DFT results

Compound	Symmetry	Method	Result	experiment
Cs2Bi2ThSe6	P-31m	HSE06	calculated Eg (direct) 2.42 eV	-
CaLu2O4	R3m	r²SCAN	ΔEf -3.51 eV per atom	-
LiSr(O2)3	Pm-3	GGA-PBE	site magnetic moment (max.) 0.32 μB; magnetization 0.37 T; magnitude of the spin polarization at the Fermi level 100 %; energy advantage of parallel spin alignment over the best alternative arrangement 19 meV per magnetic atom	-
LiMg2Cd2P3	P21/m	GGA-PBEsol	volume 21.3 Å³/atom	-
SrSnN2	I-42d	r²SCAN	ε∞ (r2SCAN) 5.76	-
NaBiTi2O6 (bismuth sodium titanate)	R-3	r²SCAN	ΔEf -2.62 eV per atom	-
MnS3	C2/m	GGA-PBE	site magnetic moment (max.) 1.92 μB; magnetization 0.33 T; magnitude of the spin polarization at the Fermi level 79 %; energy advantage of parallel spin alignment over the best alternative arrangement 7 meV per magnetic atom	-
ZnIn2S4	I-42m	HSE06	calculated Eg (direct) 1.74 eV	ZnIn2S4 (hexagonal, P63mc): band gap 2.4 eV (powder, UV-vis diffuse reflectance)
monoclinic Li2MnO3	-	r²SCAN	mass density 3.95 g/cm³; formation energy with respect to competing phases -83 meV/atom; E_coh per atom 4.74 eV per atom	density 3.9 g/cm³ (monoclinic)
ZrC	P63/mmc	GGA-PBE	mass density 6.21 g/cm³; formation energy with respect to competing phases 551 meV/atom; E_coh per atom 7.34 eV per atom; electronic density of states at the Fermi level N(EF) 0.30 per eV per atom	ZrC (B1, Fm-3m): cohesive energy 1530 kJ/mol, or 7.929 eV per atom; ZrC (cubic, NaCl-type, Fm-3m): density 6.51 g/cm³ (X-ray density)
BaCu2P4	I4/mmm	r²SCAN	volume 19.0 Å³/atom	-
Mn2Fe2Ge	P4/nmm	r²SCAN	ΔEf 0.00 eV per atom	-
SrCuInS3	Cmcm	r²SCAN+rVV10	ΔEf -1.19 eV per atom	-
Mn2Cu3Be3	I4/mmm	r²SCAN	ΔEf 0.01 eV per atom	-
AgZnF3	P4/mmm	r²SCAN+U	total magnetic moment per atom 0.00 μB per atom	-
RbSbF6 (rubidium hexafluoroantimonate)	P1	GGA-PBE	volume 35.8 Å³/atom	-
Tl2HfCl6 (thallium hafnium chloride)	Fm-3m	HSEsol	calculated band-gap energy 4.99 eV	-
stannite Cu2HgSnTe4	-	r²SCAN+rVV10	volume 29.7 Å³/atom	-
RbKSnS2	Pnma	r²SCAN+rVV10	total magnetic moment per atom 0.00 μB per atom	-
Ac2BiO3Br3	C2/m	r²SCAN	mass density 7.58 g/cm³; formation energy with respect to competing phases -17 meV/atom; E_coh per atom 5.06 eV per atom	-
Li2NiF5	Immm	r²SCAN+U	ΔEf -2.53 eV per atom	-
TaBr4 (tantalum tetrabromide)	C2/m	r²SCAN+rVV10	volume 28.6 Å³/atom	-
WOsB4	Pmma	r²SCAN	total magnetic moment per atom 0.00 μB per atom	-
AlOF (aluminium oxyfluoride)	P31m	r²SCAN+D4	total magnetic moment per atom 0.00 μB per atom	-
RbNaBeF4	P3m1	r²SCAN	total magnetic moment per atom 0.00 μB per atom	-
LiBaAs	P63/mmc	HSE06	calculated Eg (direct) 1.55 eV; mass density 4.47 g/cm³	-
CsVBr3	P63/mmc	r²SCAN+rVV10	volume 30.6 Å³/atom	volume 31.36 Å³/atom (diffraction)
Rb2PtTe2	Immm	r²SCAN+rVV10	−ΔE_rxn for O2 uptake 4.00 eV per molecule; O2 uptake by weight in the first reaction step 6.2 %	-
Ba2BiH	P4/nmm	r²SCAN+rVV10	total magnetic moment per atom 0.00 μB per atom	-
Sc2NiB2	Immm	r²SCAN	bulk modulus B0 154 GPa	-
AcZnGe	P-6m2	r²SCAN+rVV10	total magnetic moment per atom 0.07 μB per atom	-
PdRhSe2I2	C2/m	r²SCAN	ε∞ (r2SCAN) 17.67	-